Simulation summary

DFT (r2SCAN) predicts that CuAuTi2Si4 [P-4m2] (at p = 15 GPa) has a cell volume per atom of 13.2 Å³ per atom.

DFT-PBEsol gives β1-ZnNi (uniaxial strain ∥ [100]: -1.5%) a density of electronic states g(E) within roughly 0.2 eV on either side of the Fermi level of 0.307 states/eV per atom, a strain energy of 1.234 meV per atom and a σ_uniaxial (tensile > 0) of -2.139 GPa.

DFT-PBE gives Pt3IrSi4 [Pm] a density of electronic states g(E) within roughly 0.2 eV on either side of the Fermi level of 0.247 states/eV per atom.

DFT-PBE predicts that Co2LaGeSi [I4mm] (-2.25% equibiaxial strain in (110), other strain components zero) has a density of electronic states g(E) within roughly 0.2 eV on either side of the Fermi level of 0.809 states/eV per atom, a strain energy of 15.35 meV per atom and a ⟨σ∥⟩ (tension positive) of -6.889 GPa.

DFT-PBE predicts that AlAsO4 [P3121] (biaxially strained by +2% in the (0001) plane) has a lattice strain Δd/d0 of the (0001) planes of -0.895 %.

DFT (r2SCAN) predicts that Ge2N2O [Cmc21] (uniaxial strain ∥ [001]: -1.5%) has a length of lattice vector a of 9.365 Å, a b-axis length of 5.784 Å, a c of 5.053 Å, a density of 4.592 g/cm^3, a ⟨dNN⟩ of 1.784 Å and a shortest N–X distance (X in the first shell) of 1.816 Å. In the lab, Ge2N2O (Cmc21) shows a = 9.312, b = 5.755, c = 5.105 Å (diffraction, on the paper's own axes).

DFT-PBE gives PbAl4Si [R3m] (remark: doubtful: it includes the strain energy of another functional's geometry) a formation enthalpy of 0.27 eV per atom.

DFT-PBEsol predicts that InNi2Sb [Pmn21] has a density of electronic states g(E) within roughly 0.2 eV on either side of the Fermi level of 0.378 states/eV per atom.